DFT results

formula; space group; case; theory; remark; result; expt.
orthorhombic VFeIrNi; Pmmm; -0.5% biaxial strain in the (001) plane; DFT (PBEsol); doubtful; atomic volume 11.9 Å3/atom; -
orthorhombic CrMoB8; Pmn2_1; at 8 GPa; r2SCAN meta-GGA; -; "unit cell dimension a 2.883 Å; unit-cell edge length b 11.14 Å; length of lattice vector c 4.803 Å; ρ 5.048 g/cm³; average distance from each atom to its closest neighbor 1.812 Å; ⟨d⟩ from the Mo site to its 12 NNs 2.243 Å"; -
orthorhombic Mo3RuIrPt; Amm2; at 8 GPa; revTPSS; -; average DOS within approximately ±0.4 eV of the Fermi level 0.766 states/eV per atom; -
monoclinic strontium iron niobate (Sr2FeNbO6); C2/m; +1.2% uniaxial strain along [010]; HISS; not the ground state; magnetization M 0.50 Bohr magnetons per atom; -
hexagonal InCuSc2O4; P-6m2; -; DFT (PBEsol); -; "C44 25.87 GPa; Hill-averaged Poisson ratio 0.328; polycrystalline P-wave velocity 6.287 km/s; transverse wave speed c_T in a polycrystalline solid 3.183 km/s; Debye temperature from elastic constants 446.9 K"; -
orthorhombic CaFeOTe; Cmcm; -; PBEsol+DMFT; -; "largest screened d-shell local moment in the paramagnetic phase 3.783 μ_B; instantaneous d-shell moment (maximum over sites) 3.815 μ_B"; -
tetragonal BaAuZn2Ge; I4mm; -; MACE-MPA-0 (machine-learned potential); -; lowest Γ-point phonon frequency excluding acoustic modes (imaginary reported as negative) 58.53 cm⁻¹; -
rocksaline MgWN2; -; +1% biaxial strain in the (0001) plane; DFT (PBEsol); -; computed E_gap 0.84 eV; -
Y2AsPO6; R3m; on the lattice of Sc2AsPO6; DD-RSH-CAM; -; computed minimum direct band gap 6.419 eV; -
tetragonal ordered Cd0.4Hg0.2Zn0.4Te; I-4m2; -; DFT (PBEsol); -; "C13 37.91 GPa; C33 59.68 GPa; C44 22.59 GPa; Hill-averaged Poisson ratio 0.333; polycrystalline P-wave velocity 3.282 km/s; transverse wave speed c_T in a polycrystalline solid 1.644 km/s"; -
orthorhombic TiNbRh6In4; Cmmm; -; r²SCAN+SOC; doubtful: it includes the strain energy of another functional's geometry; formation energy from the elements -0.56 eV per atom; -
Mo3CrAl2C2; P3m1; -; DFT (PBEsol); -; "RI at 589 nm 3.247; RI at 193 nm 2.013; extinction coefficient k at 193 nm 2.848"; -
rhombohedral Sc4RuPd2Zn; R-3m; -; WC; doubtful: the k-mesh, or the interpolation on it, may be too coarse; average DOS within approximately ±0.2 eV of the Fermi level 0.582 states/eV per atom; -
monoclinic Hf10PdPt; C2/m; -; r2SCAN meta-GGA; -; incompressibility 117 GPa; -
monoclinic BaPbTiSe4; P2_1/m; -; r2SCAN meta-GGA; -; computed minimum direct band gap 2.122 eV; -
tetragonal Zr4MoN4; I4/m; +1.5% biaxial strain in the (001) plane, other dimensions held; MS-PBEl; -; "average DOS within approximately ±0.2 eV of the Fermi level 0.269 states/eV per atom; total energy per atom referenced to zero strain 9.636 meV/atom; avg. in-plane stress (+ = tension) 8.252 GPa"; -
trigonal W3ZrS7Te; P3m1; -; LAK; -; average DOS within approximately ±0.4 eV of the Fermi level 0.164 states/eV per atom; -
rhombohedral SnCdS2; R-3m; at 1.5 GPa; DFT (PBEsol); doubtful: the gap is so narrow that the bands may be crossed or inverted; computed E_gap 0.07 eV; -
cubic BaSrCaFeO6; F-43m; -; HSE06 hybrid DFT; -; magnetization M 0.40 Bohr magnetons per atom; -
Fe3Pt2Pd5; P4/mmm; -; WC; -; magnetization M 1.08 Bohr magnetons per atom; -
rhombohedral TaNb3Mo3Al; R3; -; r2SCAN meta-GGA; -; average DOS within approximately ±0.2 eV of the Fermi level 0.579 states/eV per atom; -
orthorhombic RhCu2Al4; Cmmm; +2% biaxial strain in the (001) plane; HSE06 hybrid DFT; -; computed E_gap 0.00 eV; -
Ba2In2O5; Ima2; -; r²SCAN+D3(BJ); -; computed minimum direct band gap 1.393 eV; optical gap = 2.94 eV (at an unstated temperature, by diffuse reflectance spectroscopy, on a polycrystal)
trigonal Pb2H3Cl; P-3m1; on the lattice of Pb2H3Br; r2SCAN meta-GGA; -; "strong-absorption onset (α = 10 μm⁻¹) 2.219 eV; reflectance at 589 nm 35.61 %; RI at 589 nm 3.958; extinction coefficient k at 589 nm 0.086; RI at 193 nm 1.175; extinction coefficient k at 193 nm 2.095"; -
orthorhombic Ca2HgO3; Immm; -; BLYP; without LO-TO splitting; highest phonon wavenumber at q = 0 (without LO–TO splitting) 362 cm⁻¹; -
trigonal Mn6CAs2; P-31m; at 10 GPa; DFT-LDA; doubtful; magnetization M 0.00 Bohr magnetons per atom; -
tetragonal Ni3Ga; I4/mmm; -; HSE06 hybrid DFT; -; "C33 221.2 GPa; C44 126.4 GPa; Hill-averaged Poisson ratio 0.344; polycrystalline P-wave velocity 5.576 km/s; transverse wave speed c_T in a polycrystalline solid 2.721 km/s; Debye temperature from elastic constants 407.9 K"; -
triclinic C8H6N2O2Te4; P-1; at 1.5 GPa; rev-vdW-DF2; -; average DOS within approximately ±0.4 eV of the Fermi level 0.077 states/eV per atom; -
tetragonal PdPtAuZn; I4/mmm; -; DFT (PBEsol); -; atomic volume 14.8 Å3/atom; -
hexagonal LuNi3Si2; P6/mmm; +1% biaxial strain in the (0001) plane; PBEsol+DMFT; -; "largest screened d-shell local moment in the paramagnetic phase 0.069 μ_B; instantaneous d-shell moment (maximum over sites) 0.997 μ_B; mass enhancement factor 1.194"; -
hexagonal Co3Pd; P6_3/mmc; spins ferromagnetic; PBEsol+SOC; -; magnetization M 1.40 Bohr magnetons per atom; -
orthorhombic Hf2TaC2N; Imm2; -; HSE06 hybrid DFT; -; average DOS within approximately ±0.2 eV of the Fermi level 0.223 states/eV per atom; -